Computed values

MnIr4 (C2/m, No. 12) (at p = 8 GPa) was studied in CHGNet 0.3.0 (machine-learned potential), where its volume equals 14 Å³/atom.
silver arsenate (Ag3AsO4) (P-43n, No. 218) (under biaxial strain of -3% in the (001) plane) was studied in DFT (r2SCAN), where its volume equals 14 Å³/atom. In experiments on unstrained Ag3AsO4 (P-43n), the volume is 14.31 Å³/atom (diffraction).
Within hybrid DFT (HSE06), In5RhHf (P4/mmm, No. 123) is found to have a volume of 22 Å³/atom.
Sc8Se3 (R-3m) was studied in rev-vdW-DF2, where its volume equals 23 Å³/atom.